First-principles data

| Formula | Space group | System | Method | Remark | Result | experiment |
|---|---|---|---|---|---|---|
| GdAl2 | Fd-3m | - | optB88-vdW | - | heat of formation -0.6 eV atom⁻¹ | - |
| TaCl5 | C2/m | - | revPBE | it relaxed far from the starting structure | computed minimum direct band gap 2.94 eV | - |
| γ-copper(I) iodide | - | - | rev-vdW-DF2 | - | compression modulus 43 GPa | bulk modulus 36.6 GPa (powder, high-pressure neutron diffraction) |
| B1 lutetium nitride | - | with r2SCAN cell and atomic positions | DFT-HSE06 | - | computed minimum direct band gap 1.58 eV | smallest direct gap 1.55 eV (optical absorption edge) |
| orthorhombic perovskite barium zirconium sulfide | - | - | revTPSS | - | unit cell dimension a 7.135 angstrom; length of lattice vector b 10.016 angstrom; cell length c 7.003 angstrom | a = 7.076, b = 9.991, c = 7.027 Å (single crystal, 296 K, single-crystal X-ray diffraction, on the paper's own axes) |
| monoclinic iodine monochloride (ICl) | P2₁/c, monoclinic | - | HSE06+D3 | - | computed minimum direct band gap 2.95 eV | - |
| lorandite (TlAsS₂) | - | - | LAK | - | volume per atom 29 Å3/atom | volume 25.73 Å³/atom (diffraction) |
| schafarzikite (FeSb₂O₄) | - | - | r2SCAN0 | - | unit cell dimension a 8.645 angstrom; cell length c 5.859 angstrom | a = 8.59, c = 5.913 Å (schafarzikite, single crystal, X-ray diffraction) |
| monoclinic K₂Sn₂S₅ | C2/c, monoclinic | - | vdW-DF2 | - | heat of formation -0.8 eV atom⁻¹ | - |
| cubic nickel orthosilicate (Ni₂SiO₄) | Fd3̄m, cubic | - | PBE+U | - | compression modulus 195 GPa | bulk modulus 233 GPa (ringwoodite (spinel), anhydrous, from compression, K' fixed at 4.8) |
| tetragonal copper zinc germanium selenide (Cu₂ZnGeSe₄) | I4̄, tetragonal | - | r2SCANh | - | heat of formation -0.5 eV atom⁻¹ | - |
| monoclinic CuO | C2/c | - | AM05 | the same as without the splitting, since it is a metal in AM05 | frequency of the highest optical mode at Γ with LO–TO splitting 539 cm⁻¹ | - |